{"formula": "trigonal ZnCoO₂", "sg": "P3m1", "xc": "r2SCAN", "remark": "not the ground state", "magnetic moment [μB/atom]": 0.75}
{"formula": "Co3NiCu3Ag", "sg": "P-6m2", "xc": "LDA (VWN)", "magnetic moment [μB/atom]": 0.64}
{"formula": "MnV2O6", "sg": "C2/m", "case": "at 16 GPa", "xc": "LDA", "magnetic moment [μB/atom]": 0.52}
{"formula": "orthorhombic lanthanum ferrite", "sg": "Pnma", "case": "biaxially strained by +0.75% in the (010) plane", "xc": "PBEsol", "magnetic moment [μB/atom]": 0.58, "expt.": "unstrained LaFeO3 (orthorhombic perovskite, Pnma): saturation moment per atom 0.0088 μB (single crystal, in a saturating field, weak ferromagnetic moment of canted antiferromagnet)"}
{"formula": "hexagonal SbVSe₄", "sg": "P-6m2", "case": "biaxially strained by -1% in the (0001) plane", "xc": "PBE+D3(BJ)", "magnetic moment [μB/atom]": 0.15}
{"formula": "BaCr2Bi2O", "sg": "P4/mmm", "xc": "revPBE", "magnetic moment [μB/atom]": 0.99}
{"formula": "orthorhombic NiPtCoFe", "sg": "Pmmm", "xc": "LDA", "magnetic moment [μB/atom]": 1.33, "expt.": "Fe0.25Co0.25Ni0.25Pt0.25 (alloy, Fm-3m): saturation moment per atom 1.464 μB (magnetization isotherm at 50 K)"}
{"formula": "orthorhombic Hf₂FeO₅", "sg": "Cmcm", "xc": "r2SCAN", "magnetic moment [μB/atom]": 0.50}
{"formula": "tetragonal FePd₃", "sg": "P4/mmm", "xc": "PBE", "remark": "not the ground state", "magnetic moment [μB/atom]": 0.00, "expt.": "FePd3 (Cu3Au type, Pm-3m): saturation moment per atom 1.1 μB (atomically ordered, low temperature)"}
{"formula": "hübnerite (manganese tungstate)", "case": "FM spin arrangement", "xc": "PBE+U", "magnetic moment [μB/atom]": 0.83}
{"formula": "orthorhombic NiMnCoFe", "sg": "Pmmm", "case": "at the lattice parameters of FeCoPtNi", "xc": "PBEsol", "magnetic moment [μB/atom]": 1.86, "expt.": "unstrained NiMnCoFe (fcc, Fm-3m): saturation moment per atom 0.19 μB (as-cast, not at 0 K)"}
{"formula": "rhombohedral chromia", "sg": "R-3c", "case": "(11-20) biaxial strain, ε∥ = +1%, ε⊥ = 0", "xc": "PBE", "magnetic moment [μB/atom]": 0.00}
{"formula": "monoclinic CuAgNaF₄", "sg": "Pc", "case": "+6.75% shear, axes [010] and [001]", "xc": "MS2", "magnetic moment [μB/atom]": 0.14}
{"formula": "Nd2O3", "sg": "P-3m1", "xc": "LDA", "magnetic moment [μB/atom]": 1.20}
{"formula": "orthorhombic cobalt arsenide", "sg": "Pnma", "case": "biaxially strained by -1.5% in the (001) plane", "xc": "PW91", "magnetic moment [μB/atom]": 0.14}
{"formula": "tetragonal Pd₅CoFe₂", "sg": "P4/mmm", "case": "biaxially strained by +1.5% in the (100) plane", "xc": "WC", "magnetic moment [μB/atom]": 1.22}
{"formula": "orthorhombic TiHf₂S₆", "sg": "Immm", "xc": "PBE", "magnetic moment [μB/atom]": 0.03}
{"formula": "trigonal Co₃NiSiSn", "sg": "P3m1", "xc": "PBE", "magnetic moment [μB/atom]": 0.30}
{"formula": "orthorhombic FeCoB", "sg": "Ima2", "case": "biaxially strained by -0.8% in the (001) plane", "xc": "PBEsol", "magnetic moment [μB/atom]": 0.95}
{"formula": "tetragonal Cu₂NiCoTi₄", "sg": "P4mm", "case": "biaxially strained by +1.2% in the (110) plane", "xc": "r2SCAN", "magnetic moment [μB/atom]": 0.17}
{"formula": "orthorhombic dicobalt germanide", "sg": "Pnma", "case": "biaxially strained by -2% in the (010) plane", "xc": "PBE", "magnetic moment [μB/atom]": 0.31}
{"formula": "tetragonal AlRu₂Mn", "sg": "I4/mmm", "case": "biaxially strained by -2% in the (001) plane", "xc": "PBEsol", "magnetic moment [μB/atom]": 0.00}
{"formula": "orthorhombic Co₂NiB", "sg": "Pnma", "xc": "PBEsol", "magnetic moment [μB/atom]": 0.61}
{"formula": "orthorhombic ordered CrP₀.₅As₀.₅", "sg": "Pmn2₁", "xc": "PBE", "remark": "doubtful", "magnetic moment [μB/atom]": 0.32}
{"formula": "rhombohedral Mn₄CdS₅", "sg": "R-3m", "case": "biaxially strained by +0.75% in the (0001) plane", "xc": "PW91", "magnetic moment [μB/atom]": 1.77}
{"formula": "cubic calcium copper titanate", "sg": "Im-3", "case": "biaxially strained by +1.5% in the (111) plane", "xc": "LDA", "magnetic moment [μB/atom]": 0.00}
{"formula": "monoclinic Co₂IrRu", "sg": "C2/m", "case": "uniaxial strain ∥ [010]: -0.8%", "xc": "PBEsol", "magnetic moment [μB/atom]": 0.63}
{"formula": "tetragonal AuCoFe₂", "sg": "P4/mmm", "case": "(110) biaxial strain, ε∥ = -4.5%, ε⊥ = 0", "xc": "PBEsol", "magnetic moment [μB/atom]": 1.74}
{"formula": "α-manganese sulfide", "case": "at the lattice parameters of MnSe", "xc": "LDA", "remark": "doubtful", "magnetic moment [μB/atom]": 2.18}
{"formula": "monoclinic H₄MnO₂Br₂", "sg": "C2/m", "case": "uniaxial strain ∥ [010]: +1%", "xc": "r2SCAN+rVV10", "remark": "not the ground state", "magnetic moment [μB/atom]": 0.56}
{"formula": "orthorhombic VOS", "sg": "Cmmm", "xc": "PBEsol", "magnetic moment [μB/atom]": 0.31}
{"formula": "tetragonal PdPtFe₆", "sg": "P4/mmm", "xc": "PBEsol", "magnetic moment [μB/atom]": 2.07}